* TaVO5 (space group Pnma): DFT-HSE06 computed widest band gap in the vicinity of the Fermi level 3.337 eV, computed ε(lowest unoccupied) − ε(highest occupied) 3.337 eV
* 1:2 ordered perovskite Ba3MgTa2O9, Ta-site Mo, 1 out of 6: MVS computed widest band gap in the vicinity of the Fermi level 2.491 eV, computed ε(lowest unoccupied) − ε(highest occupied) 0.347 eV
* BaSnO3 (space group R-3), neutral missing O atom, supercell of 40 atoms: DFT-r2SCAN computed widest band gap in the vicinity of the Fermi level 2.235 eV, computed ε(lowest unoccupied) − ε(highest occupied) 2.235 eV; vs observed: undoped BaSnO3 (cubic perovskite, Pm-3m): band gap 2.97 eV (single crystal, 300 K, STEM-EELS)
* hexagonal GaN, Ga-site Eu, 1 out of 18: DFT-r2SCAN computed widest band gap in the vicinity of the Fermi level 1.466 eV, computed ε(lowest unoccupied) − ε(highest occupied) 0.597 eV; vs observed: undoped GaN (wurtzite, P63mc): band gap 3.4 eV (at Γ)